We ran DFT-PBE on GeN2OSi (Cc, monoclinic) (+3% biaxial strain in the (001) plane) and found that its average electron effective mass is 0.40 m_e.
When YTaO4 (P-4m2) is calculated with DFT-PBEsol (remark: doubtful), the average electron effective mass is 0.65 m_e.
When Bi2CaMg2 (P-3m1, trigonal) (+1% biaxial strain in the (0001) plane, other dimensions held) is calculated with DFT-PBEsol, the average electron effective mass is 0.03 m_e.
We ran vdW-DF on Sn2S3Se (Imm2) (+2.4% uniaxial strain along [100]) and found that its average electron effective mass is 0.42 m_e.
We ran AM05 on InN2Y (P4/nmm, tetragonal) and found that its average electron effective mass is 0.26 m_e.
When AlGaInO6Sc (R3, rhombohedral) (-1.5% biaxial strain in the (0001) plane) is calculated with DFT-PBEsol, the average electron effective mass is 0.35 m_e.
When cristobalite-like GeSe2 (I-42d, tetragonal) is calculated with DFT-PBE, the average electron effective mass is 0.80 m_e.
We ran DFT-PBE on GeO8Si3 (C2/m, monoclinic) (+2% biaxial strain in the (100) plane) and found that its average electron effective mass is 0.40 m_e.
When AlGa3S6 (R3, rhombohedral) is calculated with DFT-r2SCAN, the average electron effective mass is 0.14 m_e.
When As2NbO8Ta (Pm, monoclinic) is calculated with DFT-PBE, the average electron effective mass is 1.84 m_e.
We ran DFT-PBEsol on InAlO3 (R32) (+1% biaxial strain in the (0001) plane) and found that its average electron effective mass is 0.26 m_e.
We ran DFT-r2SCAN on Cl2OSr2 (Cmmm, orthorhombic) and found that its average electron effective mass is 0.62 m_e.
When BaO2STi (Pm, monoclinic) is calculated with DFT-PBEsol (remark: doubtful), the average electron effective mass is 0.98 m_e.
When GeHfO8Si2 (Immm, orthorhombic) (on the lattice of HfSnSi2O8) is calculated with LAK, the average electron effective mass is 0.34 m_e.
We ran rev-vdW-DF2 on SnSi5Ge6 (Cm) (+1% uniaxial strain along [010]) and found that its average electron effective mass is 0.28 m_e.
When CdMg4S5 (R3m) is calculated with DFT-PBEsol, the average electron effective mass is 0.24 m_e.
We ran DFT-PBEsol on O3SrTi (Pm-3m, cubic) (on the lattice of SrZrO3) and found that its average electron effective mass is 0.64 m_e. In the lab, unstrained O3SrTi (I4/mcm) shows an electron mass of 1.5 m_e (single crystal, quantum oscillations).
When Cd2SSe (Cm, monoclinic) is calculated with SCAN, the average electron effective mass is 0.12 m_e.
We ran DFT-PBE on AlBiFe2O6 (R3, rhombohedral) (-2.4% biaxial strain in the (0001) plane) and found that its average electron effective mass is 1.79 m_e.
We ran DFT-PBEsol on NaPF4 (Cmcm) and found that its average electron effective mass is 1.45 m_e.
We ran DFT-PBE on AgCd2AlS4 (Pmn21) and found that its average electron effective mass is 0.18 m_e.
We ran DFT-r2SCAN on Al2LuO6Sc (I-42m, tetragonal) and found that its average electron effective mass is 1.29 m_e.
We ran DFT-PBE on HfO8Si3 (P2/m, monoclinic) and found that its average electron effective mass is 0.78 m_e.
We ran DFT (LDA) on Hf3O8Zr (P-42m, tetragonal) (-3% uniaxial strain along [001], other dimensions held) and found that its average electron effective mass is 0.75 m_e.